Calculated properties

Formula  Symmetry  Case  Functional  Result  expt.
Fe$_{4}$Co$_{3}$Ni$_{9}$  No. 115  -  r²SCAN  length of lattice vector a 3.534 Å; cell parameter along the c axis 13.93 Å  -
YAgAl  No. 187  -  r²SCAN  length of lattice vector a 4.609 Å; cell parameter along the c axis 7.055 Å; ρ 5.726 g/cm3; average distance from each atom to its closest neighbor 2.824 Å; minimum distance between any two atoms 2.671 Å  -
GaAlPSb  Pm  Se substituting for P (site 1 of 2), 1 in 8  r²SCAN  length of lattice vector a 5.737 Å; unit cell dimension b 4.175 Å; cell parameter along the c axis 8.249 Å; average bond length at the dopant site (4 nearest neighbors) 2.585 Å; change in cell volume per atom 1.169 %  -
cubic K3Bi  Fm-3m  Sb substituting for Bi, 1 in 8  r²SCAN  length of lattice vector a 8.585 Å; average bond length at the dopant site (8 nearest neighbors) 3.687 Å; change in cell volume per atom -0.660 %  -
iron monosilicide  No. 221  antimony replacing iron, 1-in-16 replacement  r²SCAN  length of lattice vector a 2.779 Å; average bond length at the dopant site (8 nearest neighbors) 2.603 Å; change in cell volume per atom 5.814 %  -
Mn3CuAl4  P4/mmm  -  PBEsol  length of lattice vector a 2.754 Å; cell parameter along the c axis 13.45 Å  -
Sr2PtZn  Amm2  -  r²SCAN  length of lattice vector a 4.436 Å; unit cell dimension b 4.524 Å; cell parameter along the c axis 11.40 Å  -
AsP  -  two-dimensional structure  r²SCAN  length of lattice vector a 3.433 Å; unit cell dimension b 5.929 Å; vertical distance between the top and bottom atoms 1.428 Å  -
beta-zirconium monosilicide  No. 63  zinc replacing silicon, 1-in-12 replacement  r²SCAN  length of lattice vector a 3.770 Å; unit cell dimension b 9.989 Å; cell parameter along the c axis 3.766 Å; average bond length at the dopant site (9 nearest neighbors) 2.740 Å; change in cell volume per atom 0.627 %  -
BaHgSe$_{2}$  No. 26  cadmium replacing mercury (3-fold site), x_Cd = 25%  HSE06  length of lattice vector a 4.413 Å; unit cell dimension b 15.02 Å; cell parameter along the c axis 7.680 Å; average bond length at the dopant site (3 nearest neighbors) 2.637 Å; change in cell volume per atom -0.169 %  -
MgPbBr$_{4}$  No. 10  -  HSE06+D3  length of lattice vector a 6.439 Å; unit cell dimension b 4.061 Å; cell parameter along the c axis 7.361 Å; ρ 4.758 g/cm3; average distance from each atom to its closest neighbor 2.756 Å; β (conventional cell) 92.38 deg  -
braggite (PdPt$_{3}$S$_{4}$)  -  selenium replacing sulfur, 1-in-16 replacement  r²SCAN  length of lattice vector a 6.462 Å; cell parameter along the c axis 6.637 Å; average bond length at the dopant site (4 nearest neighbors) 2.422 Å; change in cell volume per atom 0.947 %  -
mercury telluride  No. 216  arsenic replacing mercury, 1-in-16 replacement  r²SCAN  length of lattice vector a 6.592 Å; average bond length at the dopant site (4 nearest neighbors) 2.831 Å; change in cell volume per atom 0.760 %  -
Sn$_{5}$S$_{6}$Se$_{4}$  No. 8  aluminum replacing tin (next to 6 S), 1-in-10 replacement  r2SCAN+D3(BJ)  length of lattice vector a 13.45 Å; unit cell dimension b 3.703 Å; cell parameter along the c axis 14.20 Å; average bond length at the dopant site (6 nearest neighbors) 2.469 Å; change in cell volume per atom -3.559 %  -
wolframite-type gallium tantalate  No. 13  phosphorus replacing oxygen (next to 1 Ga and 2 Ta), 1-in-16 replacement  HSE06  length of lattice vector a 4.628 Å; unit cell dimension b 5.757 Å; cell parameter along the c axis 5.095 Å; average bond length at the dopant site (3 nearest neighbors) 2.140 Å; change in cell volume per atom 6.415 %  -
AgBi$_{2}$Se$_{3}$Cl  No. 11  -  r²SCAN  length of lattice vector a 8.125 Å; unit cell dimension b 4.136 Å; cell parameter along the c axis 11.18 Å  a = 7.974, b = 4.107, c = 11.135 Å (X-ray diffraction, on the paper's own axes)
PtNiSi  No. 129  indium replacing silicon, 1-in-8 replacement  r²SCAN  length of lattice vector a 3.574 Å; cell parameter along the c axis 6.122 Å; average bond length at the dopant site (9 nearest neighbors) 2.623 Å; change in cell volume per atom 3.134 %  -
Ru7Rh2Pt  P-6m2  -  r²SCAN  length of lattice vector a 2.712 Å; cell parameter along the c axis 21.58 Å  -
Cu$_{8}$GaGe$_{2}$  No. 71  -  r²SCAN  length of lattice vector a 3.896 Å; unit cell dimension b 6.302 Å; cell parameter along the c axis 11.53 Å; ρ 8.484 g/cm3; average distance from each atom to its closest neighbor 2.471 Å; average distance between Ge and its 10 nearest neighbours 2.524 Å  -
orthorhombic perovskite zinc metagermanate  -  platinum replacing zinc, 1-in-8 replacement  r²SCAN  length of lattice vector a 5.128 Å; unit cell dimension b 7.268 Å; cell parameter along the c axis 5.065 Å; average bond length at the dopant site (4 nearest neighbors) 2.033 Å; change in cell volume per atom 1.913 %  -
Ba$_{2}$TaAs$_{3}$  -  (100) thin film, ca. 13 Å thick, in the ordered crystal's own setting  PBEsol  length of lattice vector a 5.684 Å; unit cell dimension b 9.043 Å; average distance from each atom to its closest neighbor 2.763 Å; vertical distance between the top and bottom atoms 10.48 Å  -
Ge5Si7  P-4m2  Al substituting for Si (site 1 of 4), 1 in 28  r²SCAN  length of lattice vector a 3.910 Å; cell parameter along the c axis 16.65 Å; average bond length at the dopant site (4 nearest neighbors) 2.449 Å; change in cell volume per atom 0.451 %  -
La$_{2}$Ir$_{4}$InGa$_{3}$  No. 115  -  r²SCAN  length of lattice vector a 4.329 Å; cell parameter along the c axis 10.48 Å  -
TiIr$_{2}$Al$_{8}$  No. 71  lead replacing aluminum (next to 7 Al, 3 Ir and 1 Ti), x_Pb = 6.25%  r²SCAN  length of lattice vector a 3.992 Å; unit cell dimension b 7.623 Å; cell parameter along the c axis 11.43 Å; average bond length at the dopant site (11 nearest neighbors) 2.891 Å; change in cell volume per atom 3.059 %  -
YMnFeGe$_{2}$  No. 119  -  r²SCAN  length of lattice vector a 3.974 Å; cell parameter along the c axis 10.95 Å; ρ 6.627 g/cm3; average distance from each atom to its closest neighbor 2.601 Å; minimum distance between any two atoms 2.483 Å  -
Nb2W2S5Se3  Pm  Te substituting for Se (site 1 of 3), 1 in 6  r2SCAN+D3(BJ)  length of lattice vector a 5.746 Å; unit cell dimension b 3.312 Å; cell parameter along the c axis 12.67 Å; average bond length at the dopant site (3 nearest neighbors) 2.747 Å; change in cell volume per atom 2.216 %  -
WNbPt$_{2}$  No. 12  -  r²SCAN  length of lattice vector a 5.531 Å; unit cell dimension b 8.231 Å; cell parameter along the c axis 2.762 Å; ρ 17.61 g/cm3; average distance from each atom to its closest neighbor 2.762 Å; average distance between Nb and its 12 nearest neighbours 2.813 Å  -
Y$_{2}$NiZn  No. 225  cobalt replacing nickel, 1-in-8 replacement  r²SCAN  length of lattice vector a 6.923 Å; average bond length at the dopant site (8 nearest neighbors) 2.980 Å; change in cell volume per atom -0.250 %  -
Pb$_{4}$Cd$_{3}$SeTe$_{6}$  No. 2  sodium replacing cadmium (site 2 of 2), 1-in-6 replacement  r²SCAN  length of lattice vector a 4.448 Å; unit cell dimension b 7.732 Å; cell parameter along the c axis 13.33 Å; average bond length at the dopant site (6 nearest neighbors) 3.194 Å; change in cell volume per atom 0.346 %  -
Y$_{3}$WO$_{7}$  No. 20  -  r²SCAN  length of lattice vector a 7.520 Å; unit cell dimension b 10.45 Å; cell parameter along the c axis 7.419 Å  -
NbAu2  P6/mmm  Zn substituting for Nb, 1 in 9  r²SCAN  length of lattice vector a 4.664 Å; cell parameter along the c axis 2.748 Å; average bond length at the dopant site (14 nearest neighbors) 2.999 Å; change in cell volume per atom 0.242 %  -
BaSr$_{2}$RhO$_{5}$  No. 71  indium replacing rhodium, 1-in-4 replacement  r²SCAN  length of lattice vector a 3.910 Å; unit cell dimension b 6.007 Å; cell parameter along the c axis 11.85 Å; average bond length at the dopant site (6 nearest neighbors) 2.135 Å; change in cell volume per atom 2.438 %  -